First-principles data

optB86b-vdW+U run on MnLi₂N₂ (space group #164), ε_[11̄00] = +1.5%, uniaxial finished: net moment = 0.60 μB/atom
rVV10 run on CdI2-type MgI₂, (0001) biaxial strain, ε = -1.6% finished: volume = 33.9 Å³/atom; vs experiment: unstrained MgI2 (P-3m1): volume = 34.18 Å³/atom (150 K, diffraction)
DFT (PBE) run on WSeTe, nanosheet finished: work function = 4.55 eV
PET-OMat-S (machine-learned potential) run on ordered Ge₀.₂Si₀.₈C (space group #160), (0001) biaxial strain, ε = +3% finished: energy relative to the unstrained cell = 30.52 meV/atom, mean in-plane stress, positive in tension = 14.08 GPa
DFT (r2SCAN) run on alpha-Si₃N₄ (space group #159), (101̄0) biaxial strain, ε = +2.4% finished: mean electron mass = 0.40 m_e; vs experiment: Si3N4 (amorphous): electron mass = 0.5 m_e (film, approximate value)
DFT (r2SCAN) run on SnCSe4 (space group C2/m) (remark: doubtful: it includes the strain energy of another functional's geometry) finished: energy of formation = 0.36 eV/atom
DFT (PBEsol) run on PtCoMn (space group #107), (100) biaxial strain, ε = +1.5% finished: lattice constant c = 8.983 Å, density = 13.54 g/cm³, mean distance to the nearest neighbour = 2.469 Å, shortest distance from Pt to its first shell of neighbours = 2.599 Å, longest distance from Pt to its first shell of neighbours = 2.966 Å, strain normal to the (100) plane = -2.679 %
MACE-MPA-0 (machine-learned potential) run on fcc In finished: volume = 27.2 Å³/atom; vs experiment: In (I4/mmm): volume = 25.49 Å³/atom (diffraction)
DFT (r2SCAN) run on CdTaScAs (space group #59) finished: density = 8.311 g/cm³, mean distance to the nearest neighbour = 2.618 Å, lattice constant a = 3.498 Å, lattice constant b = 5.484 Å, lattice constant c = 8.607 Å, mean distance from the Cd site to its 6 nearest neighbours = 2.928 Å
DFT (PBEsol) run on GaIn₄Sb₂As₃ (space group #160) finished: volume = 29.6 Å³/atom
DFT (PBE) run on Ti₄C₃N (space group #221), fixed Hf₄C₃N cell finished: mean distance to the nearest neighbour = 2.310 Å, mean distance from the Ti site to its 6 nearest neighbours = 2.310 Å
MACE-MPA-0 (machine-learned potential) run on HfMoN2 (space group P-3m1) (remark: without LO-TO splitting) finished: top optical phonon = 471 cm-1
DFT (r2SCAN) run on SnGeS2Se2, sheet, +2% uniaxial strain along a shortest lattice vector finished: transverse strain in the plane = -0.540 %
PET-OMAD-S (machine-learned potential) run on pyrite TiO₂, P = 8 GPa finished: volume = 9.2 Å³/atom; vs experiment: TiO2 (P42/mnm) at ambient pressure: volume = 10.41 Å³/atom (diffraction)
GFN1-xTB (tight binding) run on ordered Sn₀.₂₅Si₀.₂₅Ge₀.₅ (space group #156), (0001) biaxial strain, ε = +0.75% finished: energy relative to the unstrained cell = 0.835 meV/atom, mean in-plane stress, positive in tension = 0.805 GPa
DFT (PBE) run on MgZnO2 (space group P3m1), -1% biaxial strain in the (0001) plane (remark: without LO-TO splitting) finished: top optical phonon = 524 cm-1
DFT (PBE) run on CuY (space group Pm-3m) finished: density of states within about 0.2 eV of the Fermi level = 0.589 states/eV per atom, mean Fermi velocity = 5.804 10⁵ m/s, shear modulus (Hill average) = 33.69 GPa, Young's modulus (Hill average) = 87.11 GPa, elastic constant C11 = 110.4 GPa, elastic constant C12 = 49.90 GPa; vs experiment: C11 = 113.4 GPa (300 K, experiment quoted from Morris et al. 2004), C12 = 48.4 GPa (300 K, experiment quoted from Morris et al. 2004)
DFT (PBEsol) run on In₂S₃ (space group #9) finished: volume = 25.3 Å³/atom; vs experiment: In2S3 (R-3c): volume = 21.83 Å³/atom (diffraction)
rev-vdW-DF2 run on ordered MoS₁.₅Se₀.₅ (space group #156) finished: volume = 18.5 Å³/atom
DFT (PBE) run on Ge₂BiSb₃Te₈ (space group #21) finished: volume = 32.8 Å³/atom
PW91 run on Cs2S (space group P63/mmc), on the lattice of Rb2S finished: theoretical smallest direct gap = 2.626 eV
PET-OMat-S (machine-learned potential) run on ordered GaP₀.₅As₀.₅ (space group #31) finished: energy of formation = -0.36 eV/atom
DFT (PBE) run on Nb₃CN₂ (space group #59), (001) biaxial strain, ε = -3% finished: volume = 10.6 Å³/atom
DFT (PBEsol) run on Bi₂Ru (space group #58), fixed RuSb₂ cell finished: elastic Debye temperature = 276.3 K
DFT (PBE) run on GeSb₂STe₃, nanosheet, uniaxial ΔL/L0 = +1.5% along the in-plane direction orthogonal to a shortest lattice vector finished: mean electron mass = 0.11 m_e
DFT (PBE) run on Co₈IrTa₂Zr (space group #8) finished: density = 12.21 g/cm³, mean distance to the nearest neighbour = 2.563 Å, lattice constant a = 9.044 Å, lattice constant b = 5.249 Å, lattice constant c = 6.399 Å, β of the conventional cell = 90.33 °
AM05 run on Nb2O5 (space group Pmmn) (remark: doubtful: it includes the strain energy of another functional's geometry) finished: energy of formation = -2.68 eV/atom; vs experiment: Nb2O5 (phase not stated): formation enthalpy = -1901.6 kJ/mol (298 K)
DFT (PBEsol) run on Ga₄Au₄Se₆TeS (space group #38) (remark: doubtful: it includes the strain energy of another functional's geometry) finished: energy of formation = -0.13 eV/atom
DFT (r2SCAN) run on Ni₂Ge (space group #194), P = 3 GPa finished: density of states within about 0.2 eV of the Fermi level = 0.576 states/eV per atom
r²SCAN+rVV10 run on YLiPCl (space group #160), (0001) biaxial strain, ε = +2.25% finished: mean electron mass = 0.86 m_e
DFT (r2SCAN) run on TlMgCa₆ (space group #166), (0001) biaxial strain, ε = +3% finished: volume = 36.4 Å³/atom
DFT (r2SCAN) run on Al₂Ga₃InP₆ (space group #6) finished: mean electron mass = 0.31 m_e